First-principles data

Experimentally, Ga0.5Al0.5As (alloy, F-43m) at ambient pressure has a thermal conductivity of 11 W/(m K) (alloy).
Q: What does GGA-PBEsol give for CuAu-ordered Ga0.5Al0.5As in P-4m2 (at 2 GPa) (remark: doubtful: two programs disagree under PBEsol)?
A: The c-axis lattice thermal conductivity at room temperature is 36.91 W m⁻¹ K⁻¹.

Measurements on SnS2 (P-3m1) find a thermal conductivity of 3.45 W/(m K) (nanostructure, 16 nm, in the basal plane, 295 K, microfabricated thermoelectric measurement platform).
Q: What does rev-vdW-DF2 give for 2H-tin disulfide (at 3 GPa) (remark: doubtful: two programs disagree under rev-vdW-DF2)?
A: The c-axis lattice thermal conductivity at room temperature is 3.860 W m⁻¹ K⁻¹.

Measurements on unstrained WS2 (P63/mmc) find a thermal conductivity of 1.7 W/(m K) (along c, 295 K).
Q: What does r2SCAN+D3(BJ) give for rhombohedral tungsten disulfide (+1.5% shear strain between [1-100] and [11-20]) (remark: doubtful: two programs disagree under rev-vdW-DF2)?
A: The c-axis lattice thermal conductivity at room temperature is 3.467 W m⁻¹ K⁻¹.